DFT results

According to MACE-MPA-0 (machine-learned potential), B6N3As2P (P31m) (remark: doubtful: the cell and its end members may not have kept one structure) has an energy of mixing ΔE<sub>mix</sub> (reference states: B<sub>2</sub>NP and B<sub>2</sub>NAs, both in space group P3m1) of 6.882 meV atom⁻¹. According to HSE06@PBE, a 2D sheet of Sn<sub>2</sub>S<sub>3</sub>Se (P2<sub>1</sub>/m) (thickness 1 layer) has a conduction band minimum below the vacuum level of 4.9 eV. According to rev-vdW-DF2, α-GeS has a lattice parameter a of 10.60 angstrom, a unit-cell parameter b of 3.688 angstrom, a cell length c of 4.270 angstrom, a calculated density of 4.168 g cm⁻³, an average nearest-neighbor distance of 2.457 angstrom and an average spacing between neighboring layers of 5.298 angstrom. Experimentally, it has a = 10.44, b = 3.65, c = 4.3 Å (diffraction, on the paper's own axes) and a density of 4.24 g/cm³ (single crystal, 298 K). At the AM05 level, copper replacing nickel (site 2 of 3) in Fe<sub>7</sub>CoNi<sub>6</sub> (P4/mmm) (16.7% Cu doping) shows a D(E) averaged from about 0.4 eV below to about 0.4 eV above E<sub>F</sub> of 0.978 states/eV per atom, a spin polarization near E<sub>F</sub> of -23.88 %, a total spin moment m<sub>s</sub> of the cell of 22.03 Bohr magnetons and a max. atomic spin moment m<sub>s</sub> of 2.554 Bohr magnetons. At the DFT-PBE level, Ti2NbTa2C5 (R3m) shows a D(E) averaged from about 0.4 eV below to about 0.4 eV above E<sub>F</sub> of 0.297 states/eV per atom. According to DFT-PBEsol, the (100) surface of FeAsS (P21/c) (15.6 Å film) (remark: doubtful: it includes the strain energy of another functional's geometry) has a specific surface energy of 1.5 J/m2. According to HSE06@PBE, the (10-10) surface of wurtzite GaN (P63mc) (13.9 Å film) has a calculated minimum direct energy gap of 2.681 eV. As measured, bulk GaN (hexagonal, P63mc) has a band gap of 3.4 eV. According to DFT-PBE, a neutral bismuth-site vacancy in BaMg<sub>2</sub>Bi<sub>2</sub> (P-3m1) (biaxially strained by +1.5% in the (0001) plane, cell of 30 atoms) (remark: doubtful) has a total spin moment m<sub>s</sub> of the cell of 0.335 Bohr magnetons and a max. atomic spin moment m<sub>s</sub> of 0.009 Bohr magnetons. At the DFT (LDA) level, Pb substituting for Al (site 3 of 3) in GaAlAs2 (P3m1) (1 in 12) shows a ΔE<sub>sub</sub> of 2.0 eV. According to HSE06+D3(BJ), ThO2 (I4/mmm) (under -2% of biaxial strain in the (001) plane) has a calculated largest eigenvalue gap in the neighborhood of the Fermi level of 6.117 eV and a calculated ε(lowest unoccupied) − ε(highest occupied) of 6.117 eV. When unstrained ThO2 (Fm-3m) is measured, the band gap is 5.75 eV. At the PET-MAD-S 1.6 (machine-learned potential) level, In<sub>2</sub>Al<sub>2</sub>Se<sub>5</sub>S (C2) shows a G<sub>VRH</sub> of 29.24 GPa, a Hill-averaged Young's modulus of 77.69 GPa, a maximum zone-centre vibrational frequency of the computational cell of 308.4 cm^-1, an energy of mixing ΔE<sub>mix</sub> (reference states: InAlS<sub>3</sub> and InAlSe<sub>3</sub>, both in space group R32) of 1.656 meV atom⁻¹, a Hill-averaged Poisson ratio of 0.329 and a longitudinal acoustic velocity (polycrystalline average) of 4.672 km/s. At the DFT-PBEsol level, a (010) slab of Ni<sub>2</sub>GeSi (Pmc2<sub>1</sub>) (11.3 Å thin film) shows an average nearest-neighbor distance of 2.280 angstrom, a distance between the top and bottom atomic planes of the slab of 9.898 angstrom and a minimum distance between any two atoms of 2.210 angstrom. According to DFT-HSE06, the (010) surface of monoclinic Ge3SSeTe (Cm) (slab thickness = 6.0 Å) has a conduction band minimum below the vacuum level of 4.1 eV. At the DFT-PBEsol level, the (10-10) surface of α-Zr (P63/mmc) (5.5 Å film) shows an average nearest-neighbor distance of 2.913 angstrom, a distance between the top and bottom atomic planes of the slab of 2.440 angstrom and a minimum distance between any two atoms of 2.913 angstrom. At the rev-vdW-DF2 level, a 2D sheet of Ge<sub>2</sub>SSe (P2<sub>1</sub>/m) (thickness of 3 layers) shows a hole effective mass (harmonic mean over directions) of 0.703 m_0. According to r2SCAN+D4, tellurium replacing bromine in CdI2-type MgBr<sub>2</sub> (-0.5% biaxial strain in the (0001) plane, 1/18 doping) has a calculated largest eigenvalue gap in the neighborhood of the Fermi level of 3.747 eV and a calculated ε(lowest unoccupied) − ε(highest occupied) of 0.000 eV. In the lab, undoped MgBr2 (P-3m1) shows a band gap of 8.2 eV. At the WC level, a (010) surface slab of TiRuO<sub>4</sub> (approximately 13 Å in thickness, {110}-oriented in the parent tetragonal frame, sulfur in place of the outermost oxygen) shows a work function Φ of 5.0 eV. According to DFT (LDA), a (110) slab of zinc-blende ZnS (7.7 Å thin film) has a calculated VBM–CBM gap of 2.2 eV. As measured, bulk ZnS (cubic, F-43m) has a band gap of 3.68 eV (298 K). According to DFT-PBEsol, nitrogen replacing selenium (site 3 of 4) in MgZnSe<sub>2</sub> (Cm) (6.25% N doping) has a calculated largest eigenvalue gap in the neighborhood of the Fermi level of 1.671 eV and a calculated ε(lowest unoccupied) − ε(highest occupied) of 0.000 eV. At the DFT (LDA) level, WCTe (Cmc21) shows a D(E) averaged from about 0.2 eV below to about 0.2 eV above E<sub>F</sub> of 0.485 states/eV per atom. According to SevenNet-0 (machine-learned potential), a neutral hafnium antisite on the titanium site in HfTiO<sub>4</sub> (C2/m) (36-site supercell, all Δμ = 0 relative to the elemental phases) has an E<sub>form</sub> of -1.4 eV. According to DFT-PBEsol, a neutral Be vacancy in AuBe (P213) (32-atom cell) (remark: doubtful: the average over energy may be far from the value at the Fermi level itself, and can even change the other way) has a D(E) averaged from about 0.4 eV below to about 0.4 eV above E<sub>F</sub> of 0.274 states/eV per atom. According to RPBE, In<sub>2</sub>GaP<sub>3</sub> (I-4m2) (remark: doubtful: it includes the strain energy of another functional's geometry) has a heat of formation of -0.3 eV/atom. According to SevenNet-0 (machine-learned potential), In3Al2PAs4 (R3m) has a B<sub>0</sub> of 51 GPa. At the PBE+D3(BJ) level, a neutral tungsten-site vacancy (site 3 of 3) in TaW<sub>3</sub>S<sub>8</sub> (Pmm2) (24 atoms/cell) shows a D(E) averaged from about 0.4 eV below to about 0.4 eV above E<sub>F</sub> of 0.539 states/eV per atom. According to DFT-HSE06, CdZn<sub>2</sub>SeTe<sub>2</sub> (P3m1) has a calculated VBM–CBM gap of 1.2 eV. At the DFT-PBE level, rock-salt HfN (Fm-3m) shows a lattice parameter a of 4.549 angstrom, a calculated density of 13.58 g cm⁻³, an average nearest-neighbor distance of 2.275 angstrom and an average nearest-neighbor distance around N (CN = 6) of 2.275 angstrom. In the lab, it shows a = 4.524 Å (B1 (NaCl)) and a density of 13.94 g/cm³ (cubic, theoretical (X-ray) density). At the PW91 level, the (110) surface of Ta (Im-3m) (21.1 Å film) (remark: doubtful: it includes the strain energy of another functional's geometry) shows a specific surface energy of 2.3 J/m2. Experiment gives Ta (bcc, Im-3m) a mean surface energy of 2.8 J/m². According to DFT-PBEsol, CoNiB2 (Pmn21) has a mean atomic volume of 8 Å³ per atom. According to PET-OMat-S (machine-learned potential), a (110) slab of B19 MgCd (5.5 Å thin film) has a specific surface energy of 0.5 J/m2. According to DFT-r2SCAN, a (11-20) slab of InAlO<sub>3</sub> (R3c) (5.2 Å thin film) has an ionization energy of 6.6 eV. According to DFT-r2SCAN, La substituting for Y in AlB2-type YB2 (P6/mmm) (1 in 8) has a ΔE<sub>sub</sub> of 1.7 eV.